Computed values

ordered W0.875Mo0.125(110) (Im-3m, cubic); the study of adsorption in HSE06 (starting from r2SCAN's structures); energy of adsorption of CO from the Heyd–Scuseria–Ernzerhof (HSE06) functional: -2.088 eV
G-phase Sc6Ni16Ge7; r2SCAN; K_0: 162 GPa
copper beryllium gallium telluride (CuBe2GaTe4) (I-42m, tetragonal); HSE06; theoretical E_gap: 1.61 eV
pyrochlore In2Ge2O7; DD-RSH-CAM with spin-orbit coupling; theoretical E_gap: 4.14 eV [observed: In2Ge2O7 (C2/m): band gap 4.43 eV]
Nb16Cl (P4/mmm), no spin; r2SCAN; enthalpy of formation: 0.06 eV atom⁻¹
Hf-Ta-Ru compound Hf4TaRu5 (P4/mmm, tetragonal); r2SCAN; ρ: 14.01 g/cm^3; signed distance to the hull of all other phases (positive above): 17 meV/atom; E_coh: 7.25 eV atom⁻¹; N(E_F): 0.38 per eV per atom
Ag2MoO4 (Fd-3m); an optimally tuned hybrid (PBE-based); optimally tuned short-range exact-exchange fraction: 41.1 %; spread of the WF selected for tuning: 0.74 Å²
AuSi29N40 (Pm, monoclinic); r2SCAN; maximum local magnetic moment: 0.69 μB; volume magnetization μ_0M: 0.05 T
MgSn(AsO4)2 (C2/m, monoclinic); r2SCAN; net magnetization: 0.00 μB per atom
face-centered cubic Li(331); r2SCAN; specific surface energy: 0.53 J/m²
potassium titanium oxide (K2Ti8O17) (C2/m, monoclinic), (20-1) surface plane; r2SCAN+U; specific surface energy: 0.64 J/m²
scandium gallium oxide (Sc3GaO6) (Ia-3, cubic); r2SCAN+rVV10; net magnetization: 0.00 μB per atom
Ruddlesden-Popper Ca3Ti2O7; DD-RSH-CAM; theoretical E_gap: 5.29 eV [observed: band gap 3.94 eV (single crystal, 300 K, optical absorption)]
Zn16Se15Cl (Cm); r2SCANh; theoretical E_gap: 0.00 eV
Al7CrW12O48 (P1); r2SCAN (remark: the magnetic order is undecided); net magnetization: 0.04 μB per atom
Ca3Pd2 (R-3), (10-10) surface; r2SCAN+rVV10; specific surface energy: 0.87 J/m²
Tb-Mg-In compound Tb3MgIn2 (P-3m1, trigonal); r2SCAN+rVV10; atomic volume: 26.2 Å^3/atom
Ba8PbW16O51(TeO3)7 (Cm); HSE06; theoretical E_gap: 2.86 eV
Y-Ni-Pb compound Y12Ni6Pb (Im-3, cubic); r2SCAN+rVV10 (remark: the magnetic order is undecided); net magnetization: 0.09 μB per atom
Hf7WO16 (P1); r2SCAN; shear modulus: 119 GPa; tensile modulus: 305 GPa
zirconium osmium nitride (Zr4Os2N) (Fd-3m, cubic); r2SCAN; shear modulus: 97 GPa; tensile modulus: 252 GPa
sulvanite-type Cu3TaTe4(100); r2SCAN+rVV10; ionization potential: 4.54 eV
Ag2CdGeS4 (I-4, tetragonal); HSE06; theoretical E_gap: 1.94 eV [observed: Ag2CdGeS4 (orthorhombic, Pna2_1, Pna21): band gap 2.32 eV]
strontium lanthanum manganese oxide (Sr3LaMn2O8) (Amm2, orthorhombic); r2SCAN (remark: the magnetic order is undecided); net magnetization: 0.50 μB per atom
HoY3Fe4Ge8O28 (P1), interstitial B; r2SCAN+U (remark: with the framework broken); binding energy for single-B insertion: 1.70 eV
Ag2HgSnTe2S2 (C2, monoclinic), neutral V(Ag), Ag-rich conditions; r2SCAN+rVV10; formation energy: 0.46 eV
ScSb15O24 (Pm, monoclinic); r2SCAN; splitting between the lowest and next conduction bands at the conduction band minimum: 0.40 eV; minimum splitting between the top two valence bands near the VBM: 0.02 eV; minimum eigenvalue of the hole effective-mass tensor: 2.64 m₀; maximum eigenvalue of the hole effective-mass tensor: 32.62 m₀; depth of the highest opposite-spin valence state below the valence band maximum: 0.00 eV; separation ΔE between the top valence band and the next lower band at the hole band edge: 0.18 eV
4H-SiC; derived from HSE06, and from the study of doping limits (r2SCAN, against HSE06's band edges); energy difference between the n-type and p-type doping limits: 5.07 eV
thulium indium telluride (Tm2InTe) (R-3m, rhombohedral), (10-17) surface plane; r2SCAN; specific surface energy: 0.86 J/m²
anti-ThCr2Si2-type La2BiO2; r2SCAN; enthalpy of formation: -2.93 eV atom⁻¹
β-Li2BeSiO4(010); r2SCAN; ionization potential: 6.60 eV
Pd-Au-In compound Pd4Au3In (I4/mmm, tetragonal); r2SCAN; net magnetization: 0.00 μB per atom